| formula | space group | system | functional | remark | result | observed |
|---|---|---|---|---|---|---|
| GePbC₂ | P-6m2, No. 187 | - | rev-vdW-DF2 | doubtful: the gap is so narrow that the bands may be crossed or inverted | calculated smallest direct gap 0.185 eV | - |
| LaRh2As2 | P4/nmm | -1.5% biaxial strain in the (001) plane | DFT (PBE) | - | volume 18.7 Å³ per atom | - |
| In₂PAs | P-4m2, No. 115 | - | B3LYP | - | calculated band gap 1.09 eV | - |
| half-Heusler HfNiSi | - | - | GW (G0W0@PBEsol) | - | calculated band gap 1.24 eV | - |
| rutile tin dioxide | P4₂/mnm, No. 136 | starting from the rutile prototype | DFT (PBEsol) | - | volume 12.2 Å³ per atom | volume = 11.92 Å³/atom (diffraction) |
| Cu₃TeS₃Cl | R3m, No. 160 | - | WC | - | calculated smallest direct gap 0.855 eV | - |
| ZrSn3S3Se5 | P3m1 | on the lattice of TiSn3S3Se5 | HSE03 | - | calculated smallest direct gap 1.305 eV | - |
| antimony telluride | - | free-standing 2D crystal | DFT-LDA | - | lattice constant a 4.194 Å; lattice constant b 10.36 Å; mean distance to the nearest neighbour 2.895 Å; height between the outermost atoms 6.440 Å; shortest distance from Sb to its first shell of neighbours 2.832 Å; longest distance from Sb to its first shell of neighbours 3.273 Å | - |